monoclinic CaLaPt4 (C2/m) by HISS -> electronic DOS in a window of about ±0.4 eV centered on the Fermi energy 0.514 states/eV per atom
SnPbS2 (R-3m) by LDA -> lowest optical-branch frequency at the BZ center (negative for an imaginary mode) 29.35 1/cm
hexagonal Zr2In (P6_3/mmc) by LDA -> electronic DOS in a window of about ±0.4 eV centered on the Fermi energy 1.004 states/eV per atom
monoclinic CsKLi2Sn2S4 (Cm) by HSE06 -> computed electronic band gap 2.11 eV
LiAgPb2Cl6 (R3) by PBEsol -> lowest optical-branch frequency at the BZ center (negative for an imaginary mode) 41.72 1/cm, average ε∞ 4.246, zero-frequency electronic refractive index (directional average) 2.061, birefringence n∥ − n⊥ relative to the optic axis -0.045
LaAlPAs (R3m), on the lattice of TlAlPAs by r²SCAN -> lowest optical-branch frequency at the BZ center (negative for an imaginary mode) -59.53 1/cm
InAl3AsBi3 (Amm2) by r²SCAN -> mean atomic volume 31.2 Å3/atom
trigonal Co2Zn2Ge (P-3m1) by HSE06 -> lowest optical-branch frequency at the BZ center (negative for an imaginary mode) 118.2 1/cm
K3RbIn2Sb2 (Pm) by HISS -> computed electronic band gap 0.69 eV
trigonal Na2CdSe2 (P3m1), in the Na2CdS2 lattice by DD-RSH-CAM -> computed electronic band gap 2.08 eV
Ca10MgCd (I4/mmm) by PBEsol+U+SOC -> computed electronic band gap 0.00 eV
orthorhombic P2S2Se (Immm) by PET-OMat-S (machine-learned potential) -> maximum zone-centre vibrational frequency of the computational cell 360.6 1/cm
romarchite (SnO) by rVV10 -> mean atomic volume 18.7 Å3/atom; vs experiment: volume = 18.13 Å³/atom (296 K, diffraction)
Zr3C2 (R-3m), on the lattice of Ta3C2 by HSE06 -> electronic DOS in a window of about ±0.2 eV centered on the Fermi energy 0.260 states/eV per atom
Ga2AlP2As (P3m1) by PBEsol (remark: doubtful) -> conduction-band effective mass 0.36 m_e
body-centered cubic Mo by PBEsol -> λep 0.427, mean free path le of conduction electrons at room temperature 12.76 nm; vs experiment: electron–phonon coupling constant = 0.41 (by McMillan's formula, inverted McMillan formula from Tc and the Debye temperature)